Simulation summary

compound & space group & system & theory & result & measured \\
\hline
cubic titanium monocarbide & - & - & PET-MAD-S 1.6 (machine-learned potential) & polycrystalline shear modulus in the Voigt-Reuss-Hill approximation 177.7 GPa; Hill-averaged Young's modulus 430.1 GPa; C11 500.7 GPa; C12 120.8 GPa; C44 170.0 GPa; Voigt-Reuss-Hill Poisson ratio ν_VRH 0.210 & shear modulus = 182 GPa (isotropic average of measured elastic constants), Young's modulus = 451 GPa (NaCl type, 298 K), C11 = 513 GPa (halite, single crystal), C12 = 113 GPa (NaCl structure), C44 = 180.9 GPa (single crystal, 298 K), Poisson's ratio = 0.19 (face centered cubic) \\
diamond (carbon) & - & at 9 GPa & GGA-PBE & polycrystalline shear modulus in the Voigt-Reuss-Hill approximation 538.9 GPa; Hill-averaged Young's modulus 1167 GPa; C11 1098 GPa; C12 150.0 GPa; C44 587.3 GPa & C (diamond, Fd-3m) at ambient pressure: shear modulus = 534 GPa (natural diamond), Young's modulus = 1140 GPa (indenter), C11 = 1076 GPa (single crystal, 293 K, ultrasonic), C12 = 125.2 GPa, C44 = 574 GPa (single crystal, 300 K, inelastic X-ray scattering) \\
NaCl-type barium selenide & - & - & GGA-PBEsol & polycrystalline shear modulus in the Voigt-Reuss-Hill approximation 22.82 GPa; Hill-averaged Young's modulus 57.63 GPa; C11 93.89 GPa; C12 13.74 GPa; C44 15.36 GPa & - \\
In4Sb3P & P-43m, No. 215 & - & PET-OMAD-S (machine-learned potential) & polycrystalline shear modulus in the Voigt-Reuss-Hill approximation 19.69 GPa; Hill-averaged Young's modulus 51.86 GPa; highest zone-center phonon frequency of the computed cell 277.3 cm^-1; energy of mixing ΔE_mix (reference states: InP and InSb, both in space group F-43m) 28.14 meV per atom; Voigt-Reuss-Hill Poisson ratio ν_VRH 0.317; empirical Vickers hardness estimate 2.973 GPa & - \\
RhAg3 & Pm-3m, No. 221 & - & PET-OMAD-S (machine-learned potential) & polycrystalline shear modulus in the Voigt-Reuss-Hill approximation 35.30 GPa; Hill-averaged Young's modulus 97.99 GPa; highest zone-center phonon frequency of the computed cell 198.4 cm^-1; ΔE_mix vs. Fm-3m Rh and Fm-3m Ag 255.1 meV per atom; Voigt-Reuss-Hill Poisson ratio ν_VRH 0.388; speed of sound (longitudinal, polycrystalline) 4.148 km/s & - \\
AlRu3 & Immm, No. 71 & - & PET-OMat-S (machine-learned potential) & polycrystalline shear modulus in the Voigt-Reuss-Hill approximation 114.9 GPa; Hill-averaged Young's modulus 297.7 GPa; Voigt-Reuss-Hill Poisson ratio ν_VRH 0.296; speed of sound (longitudinal, polycrystalline) 6.301 km/s; polycrystalline transverse sound velocity 3.394 km/s; Debye characteristic temperature from elastic data 471.0 K & - \\
Al3P2As & Imm2, No. 44 & - & PET-MAD-S 1.6 (machine-learned potential) & polycrystalline shear modulus in the Voigt-Reuss-Hill approximation 45.04 GPa; Hill-averaged Young's modulus 112.6 GPa; Voigt-Reuss-Hill Poisson ratio ν_VRH 0.250; empirical Vickers hardness estimate 6.801 GPa; speed of sound (longitudinal, polycrystalline) 6.907 km/s; polycrystalline transverse sound velocity 3.988 km/s & - \\
barium hexafluorotitanate (BaTiF6) & R-3m, No. 166 & constrained to the BaGeF6 lattice & PET-OMAD-S (machine-learned potential) & polycrystalline shear modulus in the Voigt-Reuss-Hill approximation 27.54 GPa; Hill-averaged Young's modulus 72.10 GPa; C11 108.0 GPa; C12 46.15 GPa; C13 30.82 GPa; C33 135.0 GPa & - \\